Compound  Symmetry  Case  Method  Remark  Theoretical band gap [eV]  experimental value
barium molybdate  I4₁/amd  -  mBJ  -  4.8  BaMoO4 (scheelite, I41/a): optical gap 4.5 eV (powder, ball-milled 5 h at 500 rpm, crystallite size 24 nm, UV-Vis absorption)
gold oxide AuO  P4₂/mmc  -  HSE06  -  0.0  -
magnesium lead tin telluride MgPb₂Sn₂Te₅  Imm2  -  HSE12  -  0.7  -
Sc2O3  C2/m  on the lattice of Ga2O3  HSE06  doubtful: a control may not isolate what it is meant to, or may not be quite as described  4.8  unstrained Sc2O3 (Ia-3): band gap 6.3 eV